DFT results

[r2SCAN+U] Sr₃Cr₂O₈ (C2): total magnetic moment per atom = 0.2 μ_B/atom; vs measured: Sr3Cr2O8 (monoclinic, orbitally ordered, C2/c): saturation moment per atom = 0.1515 μB (single crystal, in a saturating field, 1.5 K, pulsed high-field magnetisation)
[r²SCAN] Na₃Rh₂USe₆ (C2/m): total magnetic moment per atom = 0.0 μ_B/atom
[r²SCAN] NaYbP₂O₇ (P2₁/c): total magnetic moment per atom = 0.1 μ_B/atom
[r2SCAN+U] Na5PuO5 (C2/m): total magnetic moment per atom = 0.0 μ_B/atom
[r2SCAN+U+rVV10] RbK₂Cu₂Cl₇ (I4/mmm): total magnetic moment per atom = 0.0 μ_B/atom
[r²SCAN] Ca₆ZnSi₂ (Immm): total magnetic moment per atom = 0.1 μ_B/atom
[r²SCAN] Ba₅Ca₇ (Pmm2): total magnetic moment per atom = 0.0 μ_B/atom
[r²SCAN] Ti₈IrSn₂ (Immm): total magnetic moment per atom = 0.0 μ_B/atom
[r²SCAN] Y₂Fe₃Al (R3̄m): total magnetic moment per atom = 0.0 μ_B/atom
[r2SCAN+U] Na₈Fe₂O₇ (P2₁/c): total magnetic moment per atom = 0.0 μ_B/atom
[r²SCAN] Ti₅Mn₄Pt (P4/mmm): total magnetic moment per atom = 0.0 μ_B/atom
[r2SCAN+rVV10] Rb₂MnZrSe₄ (Fddd): total magnetic moment per atom = 0.0 μ_B/atom
[r²SCAN] ScTiCo₂ (P4/mmm): total magnetic moment per atom = 0.3 μ_B/atom
[r²SCAN] FeNi (Pmmn): total magnetic moment per atom = 1.8 μ_B/atom; vs measured: Fe0.5Ni0.5 (alloy, Fm-3m): saturation moment per atom = 1.56 μB (single crystal, 300 K, disordered, volume magnetization)
[r2SCAN+U] V₂O₃ (P1): total magnetic moment per atom = 0.0 μ_B/atom
[r²SCAN] Ti₅NbC₄ (C2/m): total magnetic moment per atom = 0.1 μ_B/atom